{"compound": "2H-tungsten diselenide", "system": "shear strain of +4.5% between the [11-20] and [0001] directions", "method": "GFN1-xTB (tight binding)", "remark": "doubtful: it relaxed to a cell whose proportions differ from the given one's by over 8%; without LO-TO splitting", "highest zone-center phonon [cm⁻¹]": 311, "experimental value": "unstrained WSe2 (P63/mmc): highest zone-centre phonon = 310 cm⁻¹ (resonant Raman scattering)"}
{"compound": "Mn2OSe", "space_group": "I-42d, No. 122", "system": "lattice fixed to that of Zn2OSe", "method": "DFT (PBEsol)", "remark": "without LO-TO splitting", "highest zone-center phonon [cm⁻¹]": 458}
{"compound": "γ′-trinickel aluminide", "space_group": "Pm-3m, No. 221", "system": "under uniaxial strain of +1% in the [001] direction", "method": "EAM (force field)", "remark": "without LO-TO splitting", "highest zone-center phonon [cm⁻¹]": 376}
{"compound": "Ga2AlAsP4", "space_group": "Amm2, No. 38", "method": "HSE06 hybrid DFT", "remark": "without LO-TO splitting", "highest zone-center phonon [cm⁻¹]": 456}